| crystal | space group | case | measured | functional | calculated energy band gap [eV] |
|---|---|---|---|---|---|
| Pa2Co | I4/mcm | - | - | r²SCAN | 0.00 |
| CsNbSe2 | P63/mmc | - | - | r²SCAN | 0.16 |
| LaAgO3 | Pnma | - | - | HSE | 1.61 |
| matlockite (PbClF) | P4/nmm | - | band gap = 5.2 eV (single crystal, reflection spectroscopy) | DD-r2SCANH with spin-orbit coupling | 5.05 |
| intermetallic KTi2Ni3Bi3 | Imm2 | - | - | r²SCAN | 0.32 |
| Ga12P10Se2S | P2_1 | - | - | HSE | 2.39 |
| Sr2SiSe3S | P21 | - | - | HSE | 3.28 |
| sodium calcium iodide (NaCaI3) | R3c | - | - | r2SCAN+rVV10 | 4.52 |
| CoSCl | Pmmn | - | - | r2SCAN+rVV10 | 0.18 |
| CdZnS2 | I-42d | - | - | HSE | 2.60 |
| CsInF3 | Fm-3m | - | - | DD-r2SCANH with spin-orbit coupling | 5.50 |
| Cd2ZnTeO6 | P2_1/c | start: HSE06 | - | G0W0@HSE06 with spin-orbit coupling | 3.57 |
| GaSCl | Pnma | - | - | HSE | 3.90 |
| gamma-gallium selenide | - | - | band gap = 2.0 eV | HSE | 1.65 |
| calcium copper nitride (CaCuN) | P4_2/mmc | - | - | r²SCAN | 0.49 |
| cesium titanium nitride (Cs2TiN2) | Ibam | - | - | r²SCAN | 1.43 |
| ZrSe2Cl2 | C2/m | - | - | HSE | 1.69 |
| BaTiS3 (barium titanium sulfide) | P6_3mc | - | BaTiS3 (hexagonal, P63cm): band gap = 0.3 eV (approximate value) | GW (G0W0@r2SCAN) | 0.86 |
| PbFCl-type yttrium oxychloride | - | - | - | r²SCAN | 5.60 |
| InGeTe3 | R-3 | - | - | HSE | 1.27 |
| LuIn4P5S20 | C2 | - | - | HSE | 3.30 |
| LiCuC4O4 | I-4 | - | - | r²SCAN | 1.73 |
| TlGeBr3 | R3c | - | - | HSE | 2.29 |
| BaMgAs2O7 | P-1 | - | - | HSE | 5.61 |
| RbN3 (rubidium azide) | R-3m | - | - | r2SCAN+rVV10 | 4.35 |
| Zn2Si2As3P | Fmm2 | - | - | HSE | 0.93 |
| rock-salt manganese(II) oxide | - | - | band gap = 4.1 eV (powder, O K-edge x-ray emission and absorption) | r2SCAN+U | 2.09 |
| BaZn2P2 | I4/mmm | - | - | HSE | 0.54 |
| Tl3MoH5TeO9 | P1 | - | - | HSE | 3.99 |
| MgGa2S4 (magnesium thiogallate) | I-42m | - | - | HSE | 3.26 |
| rubidium indium chromium bromide (Rb2InCrBr6) | P-1 | - | - | HSE | 1.61 |
| beta-LiAg | Pm-3m | - | - | r²SCAN | 0.00 |